MgFe5O9 (P-1, #2) was studied in r2SCAN+U, where its energy of formation equals -1.78 eV/atom.
Experimentally, AuSn (P63/mmc) has a formation enthalpy of -30.8 kJ/mol (solution calorimetry). Within r2SCAN+rVV10, yuanjiangite (AuSn) is found to have an energy of formation of -0.14 eV/atom.
SrNi2Ge2 (I4/mmm, #139) (no spin) was studied in r2SCAN+rVV10, where its energy of formation equals -0.53 eV/atom.
Sr2BiRuO6 (C2/m, #12) was studied in r2SCAN, where its energy of formation equals -2.03 eV/atom.
Ag7Cr4O16 (R-3m, #166) was studied in r2SCAN, where its energy of formation equals -1.18 eV/atom.
Measurements on MgBr2 (trigonal, P-3m1) find a formation enthalpy of -517 kJ/mol. magnesium bromide (P-31m, #162) was studied in r2SCAN, where its energy of formation equals -1.65 eV/atom.
Cs2MgGeTe2Se2 (C2, #5) was studied in HSE06+D3, where its energy of formation equals -0.98 eV/atom.
Within r2SCAN, CaYAlTiO6 (P-1, #2) is found to have an energy of formation of -3.54 eV/atom.
delafossite CuRhO2 (R-3m, #166) was studied in r2SCAN+U, where its energy of formation equals -0.88 eV/atom.
Within r2SCAN, Ag3Hg2Zn2 (I4/mmm) is found to have an energy of formation of 0.02 eV/atom.
Mo2Re3O2N8H5 (P3m1, #156) was studied in r2SCAN+rVV10, where its energy of formation equals -0.64 eV/atom.
Within r2SCAN+U+rVV10, Cu15O8 (C2/m) is found to have an energy of formation of -0.54 eV/atom.
Within r2SCAN, Fe5Co4Si (Cmmm, #65) is found to have an energy of formation of -0.26 eV/atom.
Within r2SCAN, Co2AlGe (Pmma, #51) is found to have an energy of formation of -0.25 eV/atom.
Within r2SCAN, Ni3Pd (C2/m, #12) is found to have an energy of formation of 0.04 eV/atom.
Co7GeN (F-43m, #216) was studied in r2SCAN, where its energy of formation equals 0.07 eV/atom.